First-principles data

Task: estimate the rev-vdW-DF2 result for BaSeS (space group Cmcm).
Answer: mean atomic volume 30.9 Å^3/atom

Q: What does PET-OMat-S (machine-learned potential) give for Sr2CoVO6 (space group Fm-3m)?
A: The mean atomic volume is 11.4 Å^3/atom.

Task: estimate the PBEsol result for Nb2CuAl3 (space group R-3m).
Answer: mean atomic volume 14.9 Å^3/atom

Task: estimate the r2SCAN result for CaZrSi2O7 (space group C2).
Answer: mean atomic volume 12.5 Å^3/atom
Experiment gives it a volume of 12.38 Å³/atom (diffraction).

Task: estimate the r2SCAN result for RbKNaReO4 (space group I-4).
Answer: mean atomic volume 17.8 Å^3/atom

Task: estimate the PBEsol result for CaNi2O5 (space group Pmmn) (remark: doubtful).
Answer: mean atomic volume 12.7 Å^3/atom

Task: estimate the PET-OMat-S (machine-learned potential) result for InGaPSb (space group P3m1).
Answer: mean atomic volume 28.4 Å^3/atom

Q: What does LDA give for Ni2AuSn2Sb2 (space group R-3m)?
A: The mean atomic volume is 19.6 Å^3/atom.

Q: What does r2SCAN give for CuAl3 (space group R-3m)?
A: The mean atomic volume is 14.7 Å^3/atom.

Q: What does r2SCAN give for SrMgSn (space group Pnma)?
A: The mean atomic volume is 29.5 Å^3/atom.
Measurements on it find a volume of 29.35 Å³/atom (diffraction).

Q: What does PBEsol give for Ca3V2O8 (space group C2/m)?
A: The mean atomic volume is 12.8 Å^3/atom.

Task: estimate the PBEsol result for BaScP (space group P4/nmm).
Answer: mean atomic volume 30.4 Å^3/atom

Q: What does EAM (force field) give for Ta3WAl12 (space group Immm)?
A: The mean atomic volume is 16.8 Å^3/atom.

Q: What does r2SCAN give for Cs2SnCl4I2 (space group I4/mmm)?
A: The mean atomic volume is 36.6 Å^3/atom.

Task: estimate the PBEsol result for Mg2ZnNiO4 (space group Cmmm) (remark: not the ground state).
Answer: mean atomic volume 9.3 Å^3/atom

Q: What does SevenNet-l3i5 (machine-learned potential) give for monoclinic Li2ZrO3 (space group C2/c)?
A: The mean atomic volume is 10.5 Å^3/atom.

Task: estimate the PBEsol result for Ag6SnBi (space group P4/mmm).
Answer: mean atomic volume 18.9 Å^3/atom

Q: What does PBEsol give for Ti2Sn (space group I4/mmm)?
A: The mean atomic volume is 17.7 Å^3/atom.
As measured, Ti2Sn (P63/mmc) has a volume of 17.81 Å³/atom (diffraction).

Task: estimate the r2SCAN result for Li3Ag2Cu (space group Amm2).
Answer: mean atomic volume 15.2 Å^3/atom

Q: What does PBEsol give for Ba2MnO4 (space group I4/mmm) (remark: not the ground state)?
A: The mean atomic volume is 14.2 Å^3/atom.

Q: What does MACE-MPA-0 (machine-learned potential) give for La6CSb2 (space group Fm-3m)?
A: The mean atomic volume is 28.3 Å^3/atom.

Task: estimate the r2SCAN result for ScAu5 (space group P-62m).
Answer: mean atomic volume 17.9 Å^3/atom

Task: estimate the rMS-RPBEl result for PdAuSb4 (space group P4/mmm).
Answer: mean atomic volume 24.8 Å^3/atom

Task: estimate the r2SCAN+D3(BJ) result for SrCdAsI (space group R-3m).
Answer: mean atomic volume 32.3 Å^3/atom

Task: estimate the MACE-MPA-0 (machine-learned potential) result for ThCr2Si2-type HoFe2Si2.
Answer: mean atomic volume 14.9 Å^3/atom

Task: estimate the r2SCAN+D4 result for CaAgBi (space group P63mc).
Answer: mean atomic volume 26.3 Å^3/atom

Task: estimate the LDA result for K2NbCl6 (space group P-3m1).
Answer: mean atomic volume 23.4 Å^3/atom

Task: estimate the PBEsol result for Co6Fe3AlIn2 (space group Immm).
Answer: mean atomic volume 12.2 Å^3/atom

Q: What does r2SCAN give for HfZr2 (space group P6/mmm)?
A: The mean atomic volume is 22.6 Å^3/atom.

Q: What does PET-MAD-S 1.6 (machine-learned potential) give for orthorhombic Cu2GeSe3?
A: The mean atomic volume is 21.6 Å^3/atom.
In experiments on Cu2GeSe3 (Cc), the volume is 21.48 Å³/atom (293 K, diffraction).

Task: estimate the PBEsol result for LiGaSeS (space group I212121).
Answer: mean atomic volume 21.6 Å^3/atom

Q: What does PET-OMat-S (machine-learned potential) give for Hf2MnIn (space group P4/mmm)?
A: The mean atomic volume is 18.9 Å^3/atom.